Formula & Space group & Case & Theory & Result & measured \\
\hline
Ga2Te5 & I4/m & vanadium substitutional on tellurium (3-fold site), 1 in 20 & HISS & computed widest gap in the density of states around E_F 0.671 eV; computed HOMO-LUMO energy gap ΔE_HL 0.671 eV; total spin moment m_s of the cell 3 μ_B; maximum spin magnetic moment on a single atom 2.744 μ_B & Ga2Te5 (I4/m): smallest direct gap 1.36 eV (film, optical absorption corrected for scattering) \\
fergusonite LuTaO4 & C2/c & bismuth substitutional on lutetium, 1 in 4 & DD-RSH-CAM & computed widest gap in the density of states around E_F 5.873 eV; computed HOMO-LUMO energy gap ΔE_HL 5.873 eV & - \\